- IrRu3 (space group P63/mmc): AM05 average volume per atom 13.3 Å^3/atom
- CdZn3SeTe3 (space group No. 38), +0.5% biaxial strain in the (010) plane: r2SCAN average volume per atom 28.8 Å^3/atom
- Fe2CoPt6Ni3 (space group C2/m): PBEsol average volume per atom 13.1 Å^3/atom
- Ag2In2SeS3 (space group No. 6): MS0 average volume per atom 26.2 Å^3/atom
- Ta2WVP4 (space group No. 187): r2SCAN average volume per atom 14.8 Å^3/atom
- Li6S2Se (space group I4/mmm), +0.75% biaxial strain in the (001) plane: optB88-vdW average volume per atom 16.4 Å^3/atom
- HfCu3Se2S2 (space group No. 35): HSE06 (remark: doubtful: it relaxed to a cell whose proportions differ from the given one's by over 8%) average volume per atom 22.9 Å^3/atom
- BaSrF2 (space group No. 166), +3% biaxial strain in the (0001) plane: HSE06 average volume per atom 29.8 Å^3/atom
- La2Mn2O3Se2 (space group No. 139): r2SCAN average volume per atom 18.0 Å^3/atom
- IrIn6 (space group No. 123), -3% biaxial strain in the (001) plane: HSE06 average volume per atom 23.4 Å^3/atom
- BC8 Si, +1.5% uniaxial strain along [001]: PBEsol average volume per atom 18.1 Å^3/atom; vs experimental value: unstrained Si (Ia-3): volume 18.26 Å³/atom (diffraction)
- CaMgCu (space group No. 107): SCAN average volume per atom 22.0 Å^3/atom
- Hf5Zr3S4 (space group No. 8): PET-OMat-S (machine-learned potential) average volume per atom 19.7 Å^3/atom
- NbAu2 (space group No. 71): PET-MAD-S 1.6 (machine-learned potential) average volume per atom 17.2 Å^3/atom; vs experimental value: NbAu2 (P6/mmm): volume 16.89 Å³/atom (diffraction)
- Li2O (space group No. 62), +1% uniaxial strain along [010]: r2SCAN average volume per atom 7.6 Å^3/atom; vs experimental value: unstrained Li2O (Fm-3m): volume 8.18 Å³/atom (diffraction)
- Cd3Zn2Te5 (space group R3m): PBEsol average volume per atom 31.6 Å^3/atom
- Mg6ZrTe8 (space group No. 225): r2SCAN average volume per atom 27.9 Å^3/atom
- K2PtS2 (space group No. 36): HSE06 average volume per atom 25.1 Å^3/atom; vs experimental value: K2PtS2 (Immm): volume 23.82 Å³/atom (diffraction)
- NbS (space group P-6m2), +1% biaxial strain in the (10-10) plane: r2SCAN average volume per atom 15.8 Å^3/atom; vs experimental value: unstrained NbS (P-6m2): volume 15.55 Å³/atom (diffraction)
- Nb2MoO8 (space group No. 1), +0.8% biaxial strain in the (001) plane: r2SCAN average volume per atom 14.2 Å^3/atom
- CsPbSb (space group No. 186): LAK average volume per atom 46.8 Å^3/atom
- MgAgGaTe3 (space group No. 8): r2SCAN average volume per atom 31.8 Å^3/atom
- ScBC (space group No. 194): rev-vdW-DF2 average volume per atom 8.9 Å^3/atom
- 3R-AgGaO2, +1% uniaxial strain along [11-20]: PET-OMAD-S (machine-learned potential) average volume per atom 12.0 Å^3/atom; vs experimental value: unstrained AgGaO2 (Pna21): volume 13.59 Å³/atom (293 K, diffraction)